First-principles data

PBEsol on HSE06 bands + SOC gives zinc blende cadmium telluride [#216] (-1.5% strain applied along the [001] axis) an electron mobility at 300 K (mean over directions) of 1302 cm²/(V s), an electron mobility at 300 K (along the stress) of 1311 cm²/(V s), an electron mobility at 300 K (across the stress, on average) of 1298 cm²/(V s), a hole mobility at 300 K (mean over directions) of 111.4 cm²/(V s), a hole mobility at 300 K (along the stress) of 128.9 cm²/(V s) and a hole mobility at 300 K (across the stress, on average) of 102.6 cm²/(V s). Experiment gives CdTe (F-43m) a hole mobility of 100 cm²/(V s) (300 K, undoped). Experiment gives unstrained CdTe (F-43m) an electron mobility of 1050 cm²/(V s) (300 K, low field).

PBEsol on HSE06 bands + SOC gives ZnMgO2 [#166] (under biaxial strain of +3% in the (0001) plane) an electron mobility at 300 K (mean over directions) of 228.1 cm²/(V s), an electron mobility at 300 K (in the strained plane, on average) of 223.1 cm²/(V s) and an electron mobility at 300 K (normal to the strained plane) of 237.9 cm²/(V s).

PBEsol on HSE06 bands + SOC predicts that ScGaN2 [R-3m] (remark: doubtful) has an electron mobility at 300 K (mean over directions) of 274.7 cm²/(V s), an electron mobility at 300 K (in the basal plane) of 266.1 cm²/(V s), an electron mobility at 300 K (along c) of 291.8 cm²/(V s), a hole mobility at 300 K (mean over directions) of 115.9 cm²/(V s), a hole mobility at 300 K (in the basal plane) of 53.60 cm²/(V s) and a hole mobility at 300 K (along c) of 240.5 cm²/(V s).

PBEsol on HSE06 bands + SOC gives rhombohedral Al4C3 [R-3m] an electron mobility at 300 K (mean over directions) of 247.7 cm²/(V s), an electron mobility at 300 K (in the basal plane) of 309.1 cm²/(V s), an electron mobility at 300 K (along c) of 124.8 cm²/(V s), a hole mobility at 300 K (mean over directions) of 22.48 cm²/(V s) and a hole mobility at 300 K (in the basal plane) of 28.32 cm²/(V s).

PBEsol on HSE06 bands + SOC gives ScAlGaN3 [P3m1] an electron mobility at 300 K (mean over directions) of 220.7 cm²/(V s), an electron mobility at 300 K (in the basal plane) of 223.4 cm²/(V s), an electron mobility at 300 K (along c) of 215.2 cm²/(V s), a hole mobility at 300 K (mean over directions) of 100.2 cm²/(V s), a hole mobility at 300 K (in the basal plane) of 34.49 cm²/(V s) and a hole mobility at 300 K (along c) of 231.5 cm²/(V s).

PBEsol on HSE06 bands + SOC predicts that BN [P-6m2] has an electron mobility at 300 K (mean over directions) of 35.34 cm²/(V s), an electron mobility at 300 K (in the basal plane) of 50.90 cm²/(V s), an electron mobility at 300 K (along c) of 4.236 cm²/(V s), an electron mobility at 300 K (in the strained plane, on average) of 50.90 cm²/(V s), an electron mobility at 300 K (normal to the strained plane) of 4.236 cm²/(V s) and a hole mobility at 300 K (mean over directions) of 91.80 cm²/(V s). Measurements on BN (F-43m) find an electron mobility of 825 cm²/(V s) (295 K, Hall mobility, Hall effect). Measurements on BN (cubic, F-43m) find an electron mobility of 200 cm²/(V s) (300 K) and a hole mobility of 500 cm²/(V s) (5e+18 carriers per cm³, Hall mobility, p-type).

PBEsol on HSE06 bands + SOC gives cubic aluminum antimonide (under 8 GPa) an electron mobility at 300 K (mean over directions) of 420.8 cm²/(V s) and a hole mobility at 300 K (mean over directions) of 539.8 cm²/(V s). Experiment gives AlSb (ZnS type, F-43m) at ambient pressure an electron mobility of 200 cm²/(V s). Experiment gives AlSb (cubic, F-43m) at ambient pressure a hole mobility of 400 cm²/(V s).

PBEsol on HSE06 bands + SOC gives SnGeO4 [Cmmm] an electron mobility at 300 K (mean over directions) of 382.3 cm²/(V s).

PBEsol on HSE06 bands + SOC predicts that w-indium nitride (under biaxial strain of +1.5% in the (0001) plane) has an electron mobility at 300 K (mean over directions) of 5119 cm²/(V s), an electron mobility at 300 K (in the strained plane, on average) of 5560 cm²/(V s), an electron mobility at 300 K (normal to the strained plane) of 4237 cm²/(V s), a hole mobility at 300 K (mean over directions) of 61.46 cm²/(V s), a hole mobility at 300 K (in the strained plane, on average) of 46.57 cm²/(V s) and a hole mobility at 300 K (normal to the strained plane) of 91.24 cm²/(V s). Measurements on unstrained InN (wurtzite, P63mc) find an electron mobility of 3200 cm²/(V s) and a hole mobility of 30 cm²/(V s) (300 K).

PBEsol on HSE06 bands + SOC predicts that AlInN2 [#160] (under biaxial strain of -3% in the (0001) plane) has an electron mobility at 300 K (mean over directions) of 914.9 cm²/(V s), an electron mobility at 300 K (in the strained plane, on average) of 757.1 cm²/(V s), an electron mobility at 300 K (normal to the strained plane) of 1230 cm²/(V s), a hole mobility at 300 K (mean over directions) of 36.90 cm²/(V s), a hole mobility at 300 K (in the strained plane, on average) of 50.65 cm²/(V s) and a hole mobility at 300 K (normal to the strained plane) of 9.387 cm²/(V s).

PBEsol on HSE06 bands + SOC gives B1 strontium telluride an electron mobility at 300 K (mean over directions) of 70.41 cm²/(V s) and a hole mobility at 300 K (mean over directions) of 52.51 cm²/(V s).

PBEsol on HSE06 bands + SOC predicts that orthorhombic silicon disulfide has an electron mobility at 300 K (mean over directions) of 68.81 cm²/(V s), an electron mobility at 300 K (in the strained plane, on average) of 61.67 cm²/(V s), an electron mobility at 300 K (normal to the strained plane) of 83.09 cm²/(V s), a hole mobility at 300 K (mean over directions) of 26.27 cm²/(V s), a hole mobility at 300 K (in the strained plane, on average) of 21.73 cm²/(V s) and a hole mobility at 300 K (normal to the strained plane) of 35.34 cm²/(V s).